Calculated properties

According to DFT-r2SCAN, a neutral Sn-on-Au antisite defect (next to 1 Au, 1 In and 6 Sn) in Au3 In3 Pd1 Sn3 (space group P3m1) (30-atom cell) has a mean outward relaxation of the nearest neighbours around the defect of 0.136 Å and a largest displacement of a host atom of 0.206 Å.
At the HISS+SOC level, the (110) face of Ag1 Bi1 Sr1 (space group F-43m) (7.5 Å film) shows a calculated bandgap energy of 0.77 eV.
According to DFT-r2SCAN, a neutral In-on-Pt antisite (8-fold site) in BaPt4In6 (space group P-6m2) (33-atom cell, from the pure elements) has an E_f of 1.18 eV.
According to DFT-r2SCAN, Al1 Ge1 Mn4 (space group Pmc21) (remark: doubtful: the cells may differ in a second way, such as a distortion that only some of them made, so their differences needn't come from the stated change) has a lattice constant a of 3.935 Å, a cell length b of 7.950 Å and a c lattice constant of 5.344 Å.
At the PET-MAD-S 1.6 (machine-learned potential) level, Au1 Ba1 Ga2 Mg1 (space group Imm2) shows an E_form of -0.59 eV per atom.
At the DFT-HSE06 level, Al3 Ga1 In2 N6 (space group Pm) shows an average volume per atom of 12.1 Å^3/atom.
At the DFT (LDA) level, a neutral Zn-site vacancy (site 4 of 7) in Hg1 S8 Zn7 (space group Cm) (32-atom cell, from the pure elements) (remark: doubtful: it includes the strain energy of another functional's geometry) shows an E_f of 4.19 eV.
At the MS-PBEl level, the (001) face of Rh2 Ru1 (space group I4/mmm) (11.3 Å film) shows a D(E) averaged from about 0.2 eV below to about 0.2 eV above E_F of 1.089 states/eV per atom.
According to PET-OMAD-S (machine-learned potential), SrAuSn (space group P-6m2) has an average volume per atom of 26.3 Å^3/atom. Measurements on SrAuSn (Pnma) find a volume of 25.91 Å³/atom (diffraction).
At the DFT-r2SCAN level, the (100) face of Au2 Ba1 Bi1 In1 (space group I-4m2) (7.0 Å film) shows an E_vac − E_F of 3.68 eV.
According to DFT-r2SCAN, the (11-20) surface of Ca4Ag2InGa (space group R-3m) (13.0 Å film) has a specific surface energy of 0.70 J/m^2.
At the MACE-MPA-0 (machine-learned potential) level, N-site S (site 2 of 8) in In1 N2 Sc1 (space group R3m) (1 in 24) shows a substitution energy E_sub of 0.50 eV.
According to DFT-r2SCAN, a neutral Gd vacancy (site 2 of 2) in Gd2ZnO4 (space group C2/m) (28-atom cell) (remark: doubtful: the cell isn't fully relaxed) has a total magnetization of the cell of 48 μ_B and a largest on-site spin moment of 6.901 μ_B.
According to DFT-PBEsol, Ge-site As (site 3 of 3) in Ge3 Rh4 Si1 (space group Pm) (1 in 12) has a substitution energy E_sub of -0.01 eV.
According to AM05, a neutral Ga-site vacancy (site 3 of 4) in As4 Ga4 In1 N1 (space group Cm) (30-atom cell, from the pure elements) (remark: doubtful: it includes the strain energy of another functional's geometry) has an E_f of 3.08 eV.
At the DFT-r2SCAN level, a neutral Ge-on-W antisite defect (next to 3 Ge and 7 Si) in Ge1 Mo2 Si9 W3 (space group Fmm2) (45-atom cell, from the pure elements) shows an E_f of 5.60 eV.
At the PET-OMat-S (machine-learned potential) level, Al2TeSe4 (space group I4/m) shows a G_VRH of 20.16 GPa, an E_VRH of 43.54 GPa, an elastic modulus C11 of 40.53 GPa, an elastic modulus C12 of -10.58 GPa, an elastic modulus C13 of 11.78 GPa and an elastic modulus C33 of 70.53 GPa.
According to DFT-r2SCAN, a neutral Be interstitial in BeV2O6 (space group C2) (36-atom cell) (remark: doubtful: differences from other cells or methods may come from unequal k-meshes, smearings or other settings) has a largest on-site spin moment of 0.741 μ_B.
At the DFT-HSE06 level, Ge-site As (7-fold site) in Al6 Ge4 Pt1 Y2 (space group R-3m) (1 in 16) (remark: doubtful: it includes the strain energy of another functional's geometry) shows a substitution energy E_sub of -0.39 eV.
According to DFT-PBEsol, Ca-site Sc in Ba1 Ca1 La2 Rh1 (space group P2/m) (1 in 6) has a D(E) averaged from about 0.4 eV below to about 0.4 eV above E_F of 1.176 states/eV per atom.
According to DFT-HSE06, the (110) face of L10 VPt (17.0 Å film) has a D(E) averaged from about 0.2 eV below to about 0.2 eV above E_F of 0.638 states/eV per atom.
At the DFT-HSE06 level, a neutral Ag-on-Sr antisite defect in Ag1 Ba1 Sb1 Sr1 (space group F-43m) (32-atom cell) shows a calculated E_LUMO − E_HOMO of 0.000 eV.
At the r2SCAN+rVV10 level, a neutral C interstitial in Nb1 Pt9 Zr2 (space group P4/mmm) (24-atom cell, from the pure elements) shows an E_f of 2.47 eV.
According to LDA+SOC, the (110) surface of CeCu2In (space group Fm-3m) (4.7 Å film) has a D(E) averaged from about 0.2 eV below to about 0.2 eV above E_F of 3.019 states/eV per atom, a largest on-site spin moment of 0.728 μ_B and a maximum magnitude of the site-projected orbital moment of 1.066 μ_B.